Simulation summary

crystal, space group, system, theory, remark, result, experiment
LaFeIrSi2, "I-4m2, no. 119", -, r²SCAN, -, mean atomic volume 17 Å^3/atom, -
MnZn2O3, "Cc, no. 9", "H_i (q = 0) defect, periodic cell with 36 atoms", PBEsol, doubtful: it relaxed to a cell whose proportions differ from the given one's by over 8%, total magnetization of the cell 0.028 Bohr magnetons; largest atomic spin magnetic moment 3.889 Bohr magnetons, -
ScZr4Cu, P4/mmm, "(110) surface, 8.9 Å film", r2SCAN+SOC, -, vacuum work function 3.6 eV, -
YNi3Cu9, "P-1, no. 2", "Mn_Cu defect (next to 10 Cu, 3 Ni and 1 Y), 1 of 18 replaced", PBEsol, -, density of states within about 0.4 eV of the Fermi energy 0.541 states/eV per atom; near-EF spin polarization -7.25 %; total magnetization of the cell 3.919 Bohr magnetons; largest atomic spin magnetic moment 3.420 Bohr magnetons, -
Ba3MnN3, P63/m, -, PET-OMat-S (machine-learned potential), -, formation enthalpy -0.7 eV/atom, -
Rh2NiInC, "P4/mmm, no. 123", -, PBEsol, -, bulk modulus B 231 GPa, -
TaNbW2, "P4mm, no. 99", -, HSE06, -, density of states within about 0.4 eV of the Fermi energy 0.580 states/eV per atom, -
2H-YCuO2(11-20) surface, "P6_3/mmc, no. 194", slab thickness = 7.0 Å, HISS, -, theoretical Eg 4.0 eV, bulk YCuO2 (phase not stated): optical gap 3.5 eV
CrSbSe, "P2_13, no. 198", -, r²SCAN, -, largest atomic spin magnetic moment 3.160 Bohr magnetons, -
Y3SbO7, "Cmcm, no. 63", "Ge_Sb defect, 1 of 4 replaced", r²SCAN, -, length of lattice vector a 7.392 Å; lattice parameter b 10.45 Å; c-axis lattice parameter 7.424 Å; average nearest-neighbor distance at the 6-coordinate dopant site 1.897 Å; volumetric strain based on volume per atom -1.284 %, -
VMo2(001) surface, "I4/mmm, no. 139", slab thickness = 18.4 Å, PBEsol, -, density of states within about 0.2 eV of the Fermi energy 1.010 states/eV per atom, -
Ca3As2P, "P-62m, no. 189", "Va_Ca (q = 0) defect (site 2 of 2), 36-atom supercell, referenced to the pure elements", rev-vdW-DF2, doubtful: it includes the strain energy of another functional's geometry, defect formation enthalpy ΔHf 4.0 eV, -
cuprous aluminum chloride, "I-4, no. 82", "Zn_Al defect, 1 of 5 replaced", r2SCAN0, -, theoretical max. energy gap near EF 4.423 eV; theoretical energy gap between occupied and unoccupied states 0.668 eV; total magnetization of the cell 1 Bohr magnetons; largest atomic spin magnetic moment 0.208 Bohr magnetons, "undoped CuAlCl4 (P-42c): optical gap 4.3 eV (powder, diffuse reflectance edge)"
Ti3Cu2O(001) surface, "P4_132, no. 213", slab thickness = 8.3 Å, HSE06, doubtful: it includes the strain energy of another functional's geometry, E_surf 2.1 J m-2, -
FePd2Zn(110) surface, "P4/mmm, no. 123", slab thickness = 7.8 Å, HSE12s, -, vacuum work function 4.4 eV, -
GeAl2O4, "Ama2, no. 40", "Va_Ge (q = 0) defect, 42-atom supercell, referenced to the pure elements", SevenNet-0 (machine-learned potential), -, defect formation enthalpy ΔHf 2.6 eV, -
Ta3W2, I4/mmm, "neutral Ta vacancy (8-fold site), 25-atom cell", HISS, -, density of states within about 0.4 eV of the Fermi energy 0.732 states/eV per atom, -
TaAuAl, "P4/nmm, no. 129", -, LDA, doubtful: it includes the strain energy of another functional's geometry, formation enthalpy -0.3 eV/atom, -
WRu2Zn(110) surface, "P4/mmm, no. 123", slab thickness = 4.3 Å, r²SCAN, -, density of states within about 0.2 eV of the Fermi energy 0.928 states/eV per atom, -
Rh2Sn(110) surface, "Pnma, no. 62", slab thickness = 6.7 Å, HSE12, -, density of states within about 0.2 eV of the Fermi energy 0.397 states/eV per atom, -
TaRh2Al(110) surface, "P4/mmm, no. 123", slab thickness = 6.1 Å, r²SCAN, -, vacuum work function 4.7 eV, -
Sc4Co3Ge, "P4/mmm, no. 123", -, PBEsol+DMFT, -, theoretical Eg 0.0 eV, -
CdSnGe2O7, "Imma, no. 74", "Va_O (q = 0) defect (site 1 of 4), periodic cell with 44 atoms", AM05, -, theoretical max. energy gap near EF 0.763 eV; theoretical energy gap between occupied and unoccupied states 0.763 eV, -
Si8C7Ge, Pmm2, -, r²SCAN, -, length of lattice vector a 3.140 Å; lattice parameter b 6.400 Å; c-axis lattice parameter 9.055 Å, -